Simulation summary

crystal	symmetry	case	functional	remark	result	experimental value
orthorhombic platinum monogermanide	-	-1.2% biaxial strain in the (001) plane	PBEsol	-	a-axis lattice constant 5.671 angstrom; b lattice parameter 3.657 angstrom; c 6.175 angstrom; theoretical density 13.88 g/cm^3; average nearest-neighbor distance 2.480 angstrom; d$_{min}$(Ge–first shell) 2.480 angstrom	PtGe (Pnma): a = 5.719, b = 3.697, c = 6.084 Å (diffraction, on the paper's own axes)
NbAs	I41md	-	r2SCAN	without LO-TO splitting	maximum zone-center phonon frequency (no LO-TO splitting) 268 cm⁻¹	highest zone-centre phonon = 268 cm⁻¹ (at room temperature, by Raman spectroscopy, on a single crystal)